{"formula": "monoclinic In₂BP₂As", "sg": "Cm", "xc": "DFT (PBEsol)", "remark": "without LO-TO splitting", "top zone-centre optical mode [cm-1]": 674}
{"formula": "tetragonal gadolinium nickel germanide GdNi₂Ge₂", "sg": "I4/mmm", "xc": "DFT (PBEsol)", "net magnetization [μB/atom]": 1.43}
{"formula": "cubic WCu₃ intermetallic", "sg": "Fm3̄m", "case": "-3.6% (001) biaxial strain", "xc": "r2SCAN meta-GGA", "mean atomic volume [Å³/atom]": 12.6}
{"formula": "TiNi4Al5", "sg": "P4/mmm", "xc": "SevenNet-0 (machine-learned potential)", "bulk modulus B [GPa]": 166}
{"formula": "fcc Ir", "sg": "Fm-3m", "case": "-1.5% biaxial strain in the (110) plane", "xc": "PET-OMAD-S (machine-learned potential)", "strain energy [meV per atom]": 17.48, "average in-plane normal stress (+ tensile, − compressive) [GPa]": -13.47}
{"formula": "monoclinic titanium tantalum oxide TiTaO₄", "sg": "C2/m", "xc": "PBEsol+DMFT", "calculated Eg [eV]": 0.00}
{"formula": "trigonal magnesium cadmium sulfide MgCd₂S₃", "sg": "P3m1", "xc": "WC", "mean atomic volume [Å³/atom]": 24.0}
{"formula": "CdZnSSe", "sg": "P63mc", "xc": "HSE06 hybrid DFT", "calculated minimum direct energy gap [eV]": 2.246, "median photon energy of the optical transitions [eV]": 6.857, "measured": "Cd0.5Zn0.5S0.5Se0.5 (wurtzite, P63mc): band gap = 2.45 eV (film, 300 K, optical transmission)"}
{"formula": "tetragonal magnesium mercury telluride Mg₂Hg₃Te₅", "sg": "I4̄m2", "xc": "CAM-B3LYP", "remark": "doubtful: the k-mesh, or the interpolation on it, may be too coarse", "calculated Eg [eV]": 4.05}
{"formula": "orthorhombic hafnium zirconium nitride HfZr₂N", "sg": "Immm", "xc": "r2SCAN meta-GGA", "mean density of states in a window of roughly ±0.2 eV centred on EF [states/eV per atom]": 0.472, "⟨vF⟩ [10⁵ m/s]": 4.090}
{"formula": "YSi2", "sg": "P6/mmm", "case": "+2.25% shear strain between [1-100] and [11-20]", "xc": "PET-OMat-S (machine-learned potential)", "strain energy [meV per atom]": 0.041, "shear component of the stress tensor [GPa]": 0.022}
{"formula": "TaW3Se8", "sg": "Pmm2", "case": "+1.6% biaxial strain in the (010) plane, other dimensions held", "xc": "GFN1-xTB (tight binding)", "mean density of states in a window of roughly ±0.4 eV centred on EF [states/eV per atom]": 0.443}
{"formula": "cubic CrCo₂Sn intermetallic", "sg": "Fm3̄m", "xc": "r2SCAN meta-GGA", "mean density of states in a window of roughly ±0.2 eV centred on EF [states/eV per atom]": 0.550, "⟨vF⟩ [10⁵ m/s]": 2.578, "spin polarization near the Fermi level [%]": 67.92, "arithmetic mean of the Voigt and Reuss shear moduli [GPa]": 90.75, "Young's modulus E in the Hill approximation [GPa]": 233.7, "elastic constant C11 [GPa]": 255.9}
{"formula": "orthorhombic magnesium cobalt copper nitride Mg₂CoCuN₂", "sg": "Pmmm", "xc": "r2SCAN meta-GGA", "mass per unit volume [g/cm^3]": 4.494, "average nearest-neighbor distance ⟨dNN⟩ [Å]": 1.930, "unit-cell parameter a [Å]": 3.453, "b [Å]": 3.620, "c-axis lattice parameter [Å]": 5.885, "average of the 4 shortest interatomic distances from the Mg site [Å]": 2.300}
{"formula": "Ta7Co", "sg": "Pm-3", "case": "-0.75% biaxial strain in the (001) plane", "xc": "DFT (PBEsol)", "mean atomic volume [Å³/atom]": 16.8}
{"formula": "GaB3N2P2", "case": "sheet", "xc": "r2SCAN meta-GGA", "remark": "doubtful", "IP [eV]": 5.31}
{"formula": "cubic ZrPdPtTl intermetallic", "sg": "F4̄3m", "xc": "HSE06 hybrid DFT", "calculated Eg [eV]": 0.00}
{"formula": "tetragonal lanthanum copper gold germanide LaCuAuGe₂", "sg": "I4̄m2", "xc": "HSE06 hybrid DFT", "remark": "without LO-TO splitting", "top zone-centre optical mode [cm-1]": 245}
{"formula": "Nb4FeCu3", "sg": "P4/mmm", "xc": "DFT (PBEsol)", "heat of formation [eV/atom]": 0.07}
{"formula": "TaTcIrAl", "sg": "P-43m", "xc": "DFT-LDA", "remark": "doubtful: it includes the strain energy of another functional's geometry", "relative energy vs. F4̄3m ordering [meV per atom]": 21.86}
{"formula": "C6H14AuN4O12", "sg": "P-1", "xc": "BEEF-vdW", "mean density of states in a window of roughly ±0.4 eV centred on EF [states/eV per atom]": 0.076}
{"formula": "monoclinic gallium aluminum arsenide Ga₃Al₅As₈", "sg": "Cm", "case": "+1.5% uniaxial strain parallel to [001]", "xc": "DFT (PBEsol)", "strain energy [meV per atom]": 1.683, "applied uniaxial stress (σ > 0 for tension) [GPa]": 1.604}
{"formula": "monoclinic SiSSe", "sg": "Pm", "xc": "HSE06+D3", "calculated Eg [eV]": 1.86}
{"formula": "monoclinic indium aluminum antimonide In₃AlSb₄", "sg": "P2/m", "case": "+1.2% [100]/[010] shear strain", "xc": "r2SCAN meta-GGA", "mean density of states in a window of roughly ±0.2 eV centred on EF [states/eV per atom]": 0.601, "strain energy [meV per atom]": 0.271, "shear component of the stress tensor [GPa]": 0.264}